DFT results

We ran r2SCAN+rVV10 on tetragonal Ga<sub>4</sub>GeSb<sub>2</sub>Te [I-42m, No. 121] and found that its volume is 27.3 Å³ per atom. When monoclinic Y<sub>8</sub>As<sub>4</sub>S<sub>3</sub> [C2/m, No. 12] is calculated with r2SCAN+rVV10, the volume is 24.1 Å³ per atom. When face-centered cubic Rh (treated as non-magnetic) is calculated with r2SCAN, the volume is 13.7 Å³ per atom. As measured, Rh (Fm-3m) has a volume of 13.75 Å³/atom (diffraction). We ran HSE06 on double perovskite Sr<sub>2</sub>YSbO<sub>6</sub> and found that its volume is 14.0 Å³ per atom. When cubic CoScTe [F-43m, No. 216] is calculated with r2SCAN+rVV10, the volume is 18.0 Å³ per atom. When monoclinic Cu<sub>2</sub>MoBr<sub>6</sub> [C2/m, No. 12] is calculated with r2SCAN+rVV10, the volume is 24.9 Å³ per atom. We ran r2SCAN on Y2Cu7 [R-3m] and found that its volume is 15.2 Å³ per atom. When orthorhombic KSn<sub>3</sub>Te<sub>4</sub> [Cmmm, No. 65] is calculated with PBEsol, the volume is 32.1 Å³ per atom. We ran PBE0 on HgZn7Ge8Te8O48 [P312] and found that its volume is 11.0 Å³ per atom. We ran r2SCAN on rhombohedral BeHf<sub>6</sub>N<sub>4</sub> [R-3m, No. 166] and found that its volume is 13.5 Å³ per atom. We ran r2SCAN+D4 on rhombohedral Y<sub>3</sub>N<sub>2</sub> [R-3m, No. 166] and found that its volume is 18.4 Å³ per atom. We ran r2SCAN+rVV10 on tetragonal LiHg<sub>2</sub>AlSe<sub>4</sub> [I-4, No. 82] and found that its volume is 25.5 Å³ per atom. When triclinic Li<sub>3</sub>Mn<sub>2</sub>(P<sub>2</sub>O<sub>7</sub>)<sub>2</sub> [P1, No. 1] is calculated with r2SCAN+U, the volume is 11.7 Å³ per atom. We ran HSEsol on monoclinic Li<sub>24</sub>CoNb<sub>7</sub>O<sub>32</sub> [Cm, No. 8] and found that its volume is 8.9 Å³ per atom. When tetragonal Pr<sub>24</sub>Mg<sub>7</sub>Mo [P4/mmm, No. 123] is calculated with PBEsol, the volume is 30.5 Å³ per atom. When Ta3S2 [I4/mmm] (no spin) is calculated with r2SCAN+D4, the volume is 17.6 Å³ per atom. In the lab, Ta3S2 (Aem2) shows a volume of 18.05 Å³/atom (diffraction). We ran r2SCAN+rVV10 on triclinic FeGa<sub>11</sub>Se<sub>30</sub> [P1, No. 1] and found that its volume is 25.0 Å³ per atom. We ran r2SCAN+rVV10 on tetragonal CaOs<sub>2</sub>P<sub>2</sub> [I4/mmm, No. 139] and found that its volume is 16.0 Å³ per atom. When orthorhombic Li<sub>2</sub>PtO<sub>2</sub> [Immm, No. 71] is calculated with r2SCAN, the volume is 10.4 Å³ per atom. When pyrochlore In<sub>2</sub>Ge<sub>2</sub>O<sub>7</sub> is calculated with r2SCAN+rVV10, the volume is 10.4 Å³ per atom. Measurements on In2Ge2O7 (C2/m) find a volume of 12.73 Å³/atom (300 K, diffraction). We ran r2SCAN+U on orthorhombic HfV<sub>2</sub>O<sub>6</sub> [Pbcn, No. 60] and found that its volume is 10.2 Å³ per atom. When orthorhombic LiSrSb [Pnma, No. 62] is calculated with r2SCAN, the volume is 27.5 Å³ per atom. When it is measured, the volume is 27.29 Å³/atom (diffraction). When Ba2Cu2HfS5 [C2/m] is calculated with HSE06, the volume is 22.4 Å³ per atom. We ran r2SCAN on chalcopyrite MgSiP<sub>2</sub> and found that its volume is 20.9 Å³ per atom. As measured, it has a volume of 20.65 Å³/atom (diffraction). When hexagonal ZnHf<sub>4</sub>N<sub>3</sub> [P6<sub>3</sub>/mmc, No. 194] is calculated with r2SCAN, the volume is 13.5 Å³ per atom. When L12 Ni<sub>3</sub>Cu is calculated with r2SCAN, the volume is 10.7 Å³ per atom. When NaBaSn [Imm2] is calculated with r2SCAN, the volume is 35.2 Å³ per atom. When monoclinic TlBiF<sub>4</sub> [P2<sub>1</sub>/m, No. 11] is calculated with r2SCAN+rVV10, the volume is 15.9 Å³ per atom. When trigonal Y<sub>3</sub>C [P-3m1, No. 164] is calculated with rev-vdW-DF2, the volume is 24.9 Å³ per atom. When scheelite-type ErVO<sub>4</sub> is calculated with r2SCAN+rVV10, the volume is 11.4 Å³ per atom. Experimentally, ErVO4 (I41/amd) has a volume of 13.17 Å³/atom (diffraction). When SrIr [Cmcm] is calculated with r2SCAN+rVV10, the volume is 27.5 Å³ per atom. When Bi2(SeO3)2(SeO4) [C2/c] is calculated with r2SCAN, the volume is 15.0 Å³ per atom. Experimentally, it has a volume of 14.59 Å³/atom (173 K, diffraction).